Computed values

compound	symmetry	case	functional	remark	result	experimental value
WC-type NbN	-	under an applied pressure of 4 GPa	PET-OMat-S (machine-learned potential)	-	lowest optical phonon at the zone centre (negative if imaginary) 531.6 cm⁻¹	-
Mg4InNbO8	No. 82	-	DFT-PBE	-	energy of formation -2.4 eV per atom	-
GaAl6As5Sb2	No. 160	-	PET-OMat-S (machine-learned potential)	without LO-TO splitting	top optical phonon 364 cm⁻¹	-
VGeSi	No. 22	-	DFT (LDA)	-	volume 13 Å³ per atom	-
BeZnSe2	No. 156	-	GW (G0W0 from PBE)	-	calculated smallest direct gap 3.314 eV	-
Pt3PdSi4	No. 6	under uniaxial strain of -0.75% in the [100] direction	PET-OMAD-S (machine-learned potential)	-	volume 15 Å³ per atom	-
PdSn	Pnma	+1% biaxial strain in the (100) plane	DFT (r2SCAN)	-	volume 20 Å³ per atom	unstrained PdSn (Pnma): volume 18.74 Å³/atom (diffraction)
MoFeCuMg	P4mm	-	DFT-PBE	doubtful: it includes the strain energy of another functional's geometry	energy of formation 0.3 eV per atom	-
Hf2ZrTiN4	No. 10	-	DFT-PBE	-	lattice constant a 5.500 Å; lattice constant b 3.185 Å; lattice constant c 5.503 Å; density 10.09 g/cm³; mean distance to the nearest neighbour 2.234 Å; β of the conventional cell 109.6 °	-
Ti4Si3Ge	No. 10	-	DFT (r2SCAN)	-	density of states within about 0.2 eV of the Fermi level 0.492 states/eV per atom	-
quaternary Heusler CrFeCoGa	F-43m	-	DFT (LDA)	doubtful: the cells may be in different spin or electronic states, so their differences needn't come from the stated change	volume 11 Å³ per atom	-
In4Se3S	P3m1	-	r2SCAN+D3(BJ)	-	calculated band gap 0.9 eV	-
In3GaO6	No. 146	-	revPBE	-	mean electron mass 0.15 electron masses	-
CoPtAsI	No. 156	-	DFT-PBE	-	calculated band gap 0.0 eV	-
Sc4InN5	No. 12	-	r2SCAN+rVV10	-	hole mass (harmonic mean over directions) 0.545 m_e	-
Si4Ge3Sn	No. 6	biaxially strained by +2% in the (001) plane	LAK	-	calculated band gap 0.5 eV	-
In3Ga2AlAs6	P3m1	-	PET-OMat-S+D3(BJ) (machine-learned potential)	-	bulk modulus 61 GPa	-
Zr2Ti2Ge3Si5	C2	-	DFT (r2SCAN)	-	energy of formation -0.5 eV per atom	-
SiGe	No. 11	biaxially strained by -1.2% in the (001) plane	DFT-PBE	without LO-TO splitting	top optical phonon 482 cm⁻¹	Si0.5Ge0.5 (diamond-type random alloy, Fd-3m): highest zone-centre phonon 490 cm⁻¹ (film, 300 K, Raman scattering)
SrAgSi3	No. 107	-	LDA+SOC	-	density of states within about 0.2 eV of the Fermi level 0.235 states/eV per atom	-
Mo4SeTe7	Pm	-	rev-vdW-DF2	-	shortest distance from Se to its first shell of neighbours 2.555 Å; longest distance from Se to its first shell of neighbours 2.568 Å	-
GaAlN2	No. 156	biaxially strained by +1% in the (0001) plane	DFT-PBE	-	lattice constant a 3.205 Å; lattice constant c 10.23 Å; density 4.554 g/cm³; mean distance to the nearest neighbour 1.932 Å; shortest distance from Al to its first shell of neighbours 1.911 Å; longest distance from Al to its first shell of neighbours 1.937 Å	-
Ga4Al2Sb2PN3	No. 6	under uniaxial strain of +0.8% in the [001] direction	MACE-MPA-0 (machine-learned potential)	-	energy relative to the unstrained cell 0.317 meV/atom; uniaxial stress, positive in tension 0.674 GPa	-
Ta2O5	No. 59	biaxially strained by -0.5% in the (100) plane	DFT-PBE	-	hole mass (harmonic mean over directions) 2.075 m_e	-